DFT results

With HSE06 hybrid DFT, we obtain for RbAl₂AsO₆ (space group P-31m) a calculated least direct gap of 6.34 eV.
With r2SCAN+rVV10, we obtain for Hg₅W₃S₆ (space group P31m) a bulk modulus of 42 GPa.
With r2SCAN meta-GGA, we obtain for BaLa2S4 (space group Cmcm) a net magnetic moment of 0.00 μB per atom.
With r2SCAN meta-GGA, we obtain for NaLa₂Cu₃P₃ (space group P6₃/mmc) a density of 5.56 g/cm³, an energy above competing phases of 31 meV/atom, a cohesive energy of 4.35 eV/atom and a states at Fermi level of 0.43 per eV per atom.
With r2SCAN meta-GGA, we obtain for ilmenite-type manganese metastannate (space group R-3) a calculated least direct gap of 1.05 eV.
With r2SCAN meta-GGA, we obtain for RuB (ruthenium monoboride) (space group I4₁md) a density of 9.18 g/cm³, an energy above competing phases of 80 meV/atom, a cohesive energy of 6.52 eV/atom and a states at Fermi level of 0.61 per eV per atom.
Calculations on Tl₂CrO₄ (thallium(I) chromate) (space group Fddd) with DFT (PBE) yield a volume of 20.2 Å³ per atom. In the lab, Tl2CrO4 (Pnma) shows a volume of 17.91 Å³/atom (diffraction).
With r2SCAN meta-GGA, we obtain for CsMg₂Mn₂As₃ (space group P4mm) a formation energy of -0.69 eV per atom.
With HSE06 hybrid DFT, we obtain for Na2Ni3O6 (space group C2/m) a net magnetic moment of 0.00 μB per atom.
Calculations on inverse Heusler Mn₂CoSi with r2SCAN+rVV10 yield a net magnetic moment of 0.75 μB per atom.
Calculations on KScTi₂O₆ (space group Pmc2₁) with r2SCAN+U yield a formation energy of -3.22 eV per atom.
Calculations on Ca₃Ti₂N₆ (space group C2/m) with r2SCAN meta-GGA yield a formation energy of -1.29 eV per atom.